Relaxed structures from a DFT study of interstitial Na in ZnO (P63mc)

They can include metastable forms, forms that only their symmetry keeps from distorting, and reference structures, such as a clean host or a free molecule. Many lattices were held, and may come from another functional.

A supercell with the defect (1 Na, 36 O and 36 Zn atoms, charge +1), relaxed in r2SCAN:
73
Lattice="9.7223 0 0 4.8612 8.4198 0 0 0 10.4402" pbc="T T T"
Zn 3.237 1.869 0.003
Zn 6.492 1.869 0.003
Zn 4.865 4.689 0.003
Zn 8.089 4.67 0.023
Zn 11.363 4.67 0.023
Zn 9.726 7.506 0.022
Na 0 0.001 0.92
O 3.247 1.874 1.98
O 6.47 1.874 1.98
O 9.72 1.87 1.961
O 4.858 4.665 1.98
O 8.1 4.676 1.987
O 11.34 4.676 1.987
O 6.48 7.482 1.961
O 9.72 7.482 1.987
O 12.96 7.482 1.961
Zn 4.858 0.936 2.618
Zn 3.24 3.738 2.619
Zn 6.475 3.738 2.619
Zn 9.719 3.734 2.621
Zn 8.093 6.549 2.62
Zn 11.344 6.549 2.62
Zn 1.682 0.971 2.699
Zn 8.033 0.971 2.699
Zn 4.858 6.471 2.699
O 1.625 0.939 4.64
O 8.103 0.939 4.641
O 4.864 0.952 4.592
O 3.256 3.737 4.593
O 6.472 3.737 4.593
O 9.725 3.732 4.593
O 4.864 6.549 4.641
O 8.095 6.557 4.592
O 11.356 6.557 4.592
Zn 8.097 4.675 5.184
Zn 11.355 4.675 5.184
Zn 9.726 7.497 5.184
Zn 3.257 1.881 5.258
Zn 6.472 1.881 5.258
Zn 9.726 1.878 5.262
Zn 4.865 4.666 5.258
Zn 6.49 7.485 5.262
Zn 12.963 7.485 5.262
O 3.233 1.866 7.235
O 6.484 1.866 7.235
O 9.72 1.871 7.245
O 4.859 4.682 7.235
O 8.081 4.665 7.159
O 11.359 4.666 7.159
O 6.481 7.482 7.245
O 9.72 7.504 7.159
O 12.96 7.482 7.245
Zn 9.719 3.777 7.748
Zn 8.131 6.527 7.748
Zn 11.308 6.528 7.748
Zn 4.858 0.93 7.838
Zn 3.235 3.741 7.838
Zn 6.481 3.741 7.838
Zn 1.617 0.933 7.86
Zn 8.098 0.933 7.859
Zn 4.858 6.546 7.86
O 9.725 3.869 9.733
O 8.213 6.488 9.733
O 11.237 6.488 9.733
O 4.864 0.939 9.821
O 3.245 3.744 9.821
O 6.483 3.743 9.821
O 1.577 0.911 9.87
O 8.15 0.911 9.87
O 4.864 6.603 9.871
Zn 9.725 2.098 10.317
Zn 6.679 7.375 10.317
Zn 12.773 7.375 10.317

A supercell with the defect (1 Na, 96 O and 96 Zn atoms, charge +1), relaxed in r2SCAN:
193
Lattice="12.9631 0 0 6.4815 11.2264 0 0 0 15.6603" pbc="T T T"
Zn 3.231 1.865 0.001
Zn 9.734 1.865 0.001
Zn 11.309 4.717 0.008
Zn 14.619 4.717 0.008
Zn 9.74 7.435 0.008
Zn 16.188 7.435 0.008
Zn 6.482 7.497 0.002
Zn 11.395 10.302 0.008
Zn 14.533 10.302 0.008
Na 0 0.001 0.894
O 3.255 1.879 1.981
O 6.481 1.871 1.972
O 9.707 1.879 1.981
O 12.963 1.873 1.951
O 4.861 4.677 1.972
O 8.1 4.677 1.972
O 11.343 4.676 1.981
O 14.582 4.676 1.981
O 6.481 7.467 1.982
O 9.721 7.485 1.981
O 12.962 7.484 1.975
O 16.204 7.485 1.981
O 8.104 10.29 1.951
O 11.341 10.29 1.981
O 14.585 10.29 1.981
O 17.823 10.29 1.951
Zn 4.873 0.934 2.616
Zn 8.088 0.935 2.616
Zn 6.481 3.741 2.607
Zn 12.962 3.742 2.62
Zn 3.246 3.753 2.616
Zn 9.715 3.753 2.616
Zn 4.854 6.537 2.616
Zn 8.108 6.536 2.616
Zn 11.346 6.55 2.617
Zn 14.579 6.551 2.617
Zn 12.963 9.35 2.617
Zn 9.722 9.354 2.62
Zn 16.204 9.355 2.619
Zn 1.686 0.973 2.688
Zn 11.276 0.974 2.688
Zn 6.481 9.278 2.688
O 1.621 0.936 4.628
O 4.86 0.936 4.592
O 8.105 0.936 4.592
O 11.344 0.936 4.628
O 3.24 3.741 4.592
O 6.482 3.743 4.585
O 9.724 3.741 4.592
O 12.964 3.736 4.593
O 11.341 6.548 4.592
O 14.586 6.548 4.592
O 4.863 6.551 4.592
O 8.101 6.551 4.592
O 6.482 9.356 4.628
O 9.717 9.359 4.593
O 12.964 9.358 4.592
O 16.21 9.359 4.593
Zn 3.256 1.88 5.247
Zn 6.482 1.874 5.222
Zn 9.709 1.88 5.247
Zn 4.864 4.677 5.222
Zn 8.101 4.677 5.222
Zn 11.343 4.677 5.226
Zn 14.584 4.678 5.226
Zn 6.482 7.469 5.247
Zn 9.722 7.485 5.226
Zn 12.964 7.485 5.216
Zn 16.206 7.485 5.226
Zn 11.343 10.292 5.225
Zn 14.585 10.292 5.225
Zn 12.964 1.881 5.259
Zn 8.11 10.287 5.259
Zn 17.818 10.287 5.259
O 3.236 1.869 7.217
O 6.481 1.872 7.199
O 9.725 1.869 7.217
O 12.962 1.868 7.23
O 4.861 4.677 7.2
O 8.101 4.677 7.2
O 11.343 4.673 7.204
O 14.582 4.673 7.204
O 6.481 7.488 7.217
O 9.718 7.487 7.204
O 12.963 7.484 7.191
O 16.207 7.487 7.203
O 8.099 10.292 7.23
O 11.337 10.292 7.203
O 14.588 10.292 7.203
O 17.826 10.292 7.23
Zn 4.863 0.937 7.834
Zn 8.098 0.937 7.834
Zn 3.243 3.743 7.834
Zn 6.481 3.742 7.833
Zn 9.718 3.743 7.834
Zn 12.962 3.743 7.844
Zn 4.861 6.544 7.834
Zn 8.101 6.545 7.834
Zn 11.343 6.549 7.815
Zn 14.582 6.549 7.815
Zn 9.723 9.354 7.844
Zn 12.962 9.354 7.815
Zn 16.202 9.354 7.844
Zn 1.621 0.936 7.861
Zn 11.341 0.936 7.861
Zn 6.481 9.353 7.861
O 1.619 0.935 9.843
O 4.861 0.945 9.813
O 8.104 0.945 9.813
O 11.345 0.935 9.843
O 3.248 3.738 9.813
O 6.482 3.743 9.812
O 9.716 3.738 9.813
O 12.964 3.739 9.826
O 4.87 6.546 9.813
O 8.095 6.546 9.813
O 11.346 6.551 9.794
O 14.582 6.551 9.794
O 6.482 9.358 9.843
O 9.719 9.358 9.826
O 12.964 9.354 9.794
O 16.208 9.358 9.826
Zn 6.482 1.875 10.441
Zn 4.865 4.677 10.441
Zn 8.1 4.677 10.441
Zn 11.333 4.684 10.415
Zn 14.594 4.684 10.415
Zn 9.723 7.474 10.415
Zn 12.964 7.485 10.42
Zn 16.206 7.474 10.415
Zn 11.353 10.298 10.415
Zn 14.575 10.298 10.415
Zn 3.244 1.873 10.453
Zn 9.721 1.873 10.453
Zn 12.964 1.873 10.463
Zn 6.482 7.482 10.453
Zn 8.104 10.291 10.463
Zn 17.824 10.291 10.464
O 3.233 1.866 12.441
O 6.481 1.872 12.424
O 9.729 1.866 12.441
O 4.862 4.676 12.425
O 8.1 4.676 12.425
O 11.322 4.686 12.396
O 14.603 4.686 12.396
O 6.481 7.492 12.441
O 9.719 7.462 12.396
O 12.963 7.484 12.403
O 16.206 7.462 12.396
O 11.359 10.303 12.396
O 14.566 10.304 12.396
O 12.963 1.881 12.462
O 8.111 10.285 12.462
O 17.815 10.285 12.463
Zn 4.864 0.936 13.045
Zn 8.098 0.936 13.045
Zn 3.242 3.744 13.045
Zn 6.481 3.741 13.045
Zn 9.719 3.744 13.045
Zn 12.962 3.792 12.969
Zn 4.859 6.545 13.046
Zn 8.102 6.545 13.045
Zn 11.346 6.55 13.03
Zn 14.579 6.55 13.03
Zn 9.765 9.329 12.969
Zn 16.159 9.329 12.969
Zn 12.962 9.351 13.031
Zn 1.62 0.935 13.068
Zn 11.341 0.935 13.068
Zn 6.481 9.354 13.069
O 4.852 0.936 15.032
O 8.112 0.936 15.032
O 3.236 3.734 15.032
O 6.482 3.742 15.028
O 9.728 3.734 15.032
O 12.963 3.899 14.96
O 4.866 6.557 15.032
O 8.098 6.557 15.032
O 11.353 6.554 15.01
O 14.575 6.555 15.01
O 9.858 9.277 14.961
O 12.964 9.345 15.01
O 16.07 9.278 14.961
O 1.572 0.907 15.084
O 11.393 0.907 15.084
O 6.482 9.412 15.084
Zn 12.964 2.117 15.531
Zn 8.315 10.169 15.531
Zn 17.613 10.169 15.53
Zn 6.482 1.876 15.652
Zn 4.866 4.676 15.652
Zn 8.099 4.676 15.652
Zn 12.964 7.485 15.653

A supercell with the defect (1 Na, 36 O and 36 Zn atoms, charge +1), relaxed in HSE06 with r2SCAN's correction to the forces for the k-mesh:
73
Lattice="9.7644 0 0 4.8822 8.4562 0 0 0 10.4873" pbc="T T T"
Zn 3.252 1.879 0.005
Zn 6.517 1.879 0.005
Zn 4.885 4.706 0.005
Zn 8.126 4.692 0.018
Zn 11.409 4.692 0.017
Zn 9.767 7.535 0.018
Na 0 0 0.935
O 3.261 1.882 1.992
O 6.498 1.883 1.992
O 9.761 1.877 1.972
O 4.88 4.685 1.992
O 8.135 4.696 1.994
O 11.39 4.696 1.994
O 6.507 7.514 1.972
O 9.762 7.515 1.994
O 13.016 7.514 1.972
Zn 4.879 0.94 2.631
Zn 3.254 3.754 2.631
Zn 6.505 3.755 2.631
Zn 9.762 3.752 2.63
Zn 8.131 6.576 2.631
Zn 11.391 6.576 2.631
Zn 1.69 0.975 2.709
Zn 8.067 0.975 2.709
Zn 4.879 6.497 2.709
O 4.884 0.954 4.615
O 9.767 3.749 4.612
O 3.268 3.754 4.615
O 6.501 3.754 4.615
O 8.13 6.584 4.613
O 11.403 6.584 4.613
O 1.631 0.942 4.66
O 8.137 0.942 4.66
O 4.884 6.576 4.66
Zn 8.132 4.695 5.21
Zn 11.402 4.696 5.21
Zn 9.767 7.528 5.211
Zn 3.27 1.889 5.279
Zn 6.5 1.889 5.28
Zn 9.767 1.886 5.282
Zn 4.885 4.685 5.28
Zn 6.516 7.516 5.282
Zn 13.018 7.516 5.282
O 8.12 4.688 7.195
O 11.407 4.689 7.196
O 9.764 7.534 7.196
O 3.248 1.875 7.266
O 6.513 1.875 7.266
O 9.763 1.881 7.275
O 4.881 4.702 7.267
O 6.51 7.515 7.276
O 13.017 7.515 7.275
Zn 9.763 3.793 7.787
Zn 8.166 6.558 7.787
Zn 11.36 6.559 7.787
Zn 1.626 0.938 7.889
Zn 4.88 0.935 7.873
Zn 8.134 0.939 7.889
Zn 3.25 3.758 7.872
Zn 6.51 3.758 7.872
Zn 4.88 6.575 7.889
O 9.767 3.873 9.784
O 8.238 6.522 9.784
O 11.296 6.522 9.784
O 1.587 0.917 9.911
O 4.884 0.941 9.866
O 8.181 0.917 9.911
O 3.257 3.76 9.866
O 6.512 3.76 9.866
O 4.885 6.627 9.912
Zn 9.767 2.095 10.364
Zn 6.698 7.412 10.364
Zn 12.837 7.412 10.365

A supercell with the defect (1 Na, 36 O and 36 Zn atoms, charge +1), relaxed in PBEsol with r2SCAN's correction to the forces for the k-mesh:
73
Lattice="9.708 0 0 4.854 8.4074 0 0 0 10.449" pbc="T T T"
Zn 3.231 1.866 0.005
Zn 6.484 1.866 0.004
Zn 4.858 4.683 0.004
Zn 8.075 4.662 0.025
Zn 11.349 4.663 0.024
Zn 9.712 7.499 0.025
Na 0 0 0.931
O 3.243 1.872 1.98
O 6.458 1.872 1.979
O 9.704 1.872 1.965
O 4.851 4.656 1.979
O 8.087 4.668 1.987
O 11.323 4.668 1.987
O 6.474 7.467 1.964
O 9.705 7.471 1.987
O 12.936 7.467 1.964
Zn 4.849 0.934 2.624
Zn 3.235 3.731 2.624
Zn 6.465 3.732 2.624
Zn 9.704 3.729 2.625
Zn 8.083 6.537 2.625
Zn 11.325 6.537 2.624
Zn 1.681 0.969 2.704
Zn 8.016 0.969 2.704
Zn 4.849 6.456 2.703
O 1.623 0.938 4.644
O 8.092 0.938 4.643
O 4.857 0.952 4.595
O 3.252 3.732 4.595
O 6.463 3.732 4.596
O 9.712 3.729 4.596
O 4.857 6.54 4.643
O 8.084 6.548 4.596
O 11.339 6.548 4.595
Zn 8.085 4.669 5.19
Zn 11.34 4.669 5.19
Zn 9.713 7.487 5.19
Zn 3.252 1.879 5.265
Zn 6.464 1.879 5.265
Zn 9.712 1.877 5.267
Zn 4.858 4.66 5.265
Zn 6.48 7.474 5.267
Zn 12.944 7.474 5.266
O 3.227 1.863 7.238
O 6.475 1.863 7.239
O 9.705 1.867 7.247
O 4.851 4.675 7.239
O 8.068 4.658 7.164
O 11.343 4.658 7.163
O 6.47 7.471 7.247
O 9.706 7.494 7.163
O 12.942 7.472 7.247
Zn 4.85 0.929 7.846
Zn 3.23 3.735 7.846
Zn 6.471 3.735 7.846
Zn 9.705 3.769 7.752
Zn 8.118 6.519 7.752
Zn 11.293 6.52 7.752
Zn 1.614 0.931 7.871
Zn 8.087 0.931 7.87
Zn 4.851 6.536 7.87
O 9.711 3.869 9.735
O 8.205 6.476 9.735
O 11.217 6.477 9.735
O 4.857 0.939 9.827
O 3.241 3.738 9.827
O 6.473 3.737 9.827
O 1.577 0.911 9.877
O 8.137 0.911 9.877
O 4.857 6.592 9.877
Zn 9.712 2.103 10.33
Zn 6.676 7.361 10.329
Zn 12.749 7.361 10.327
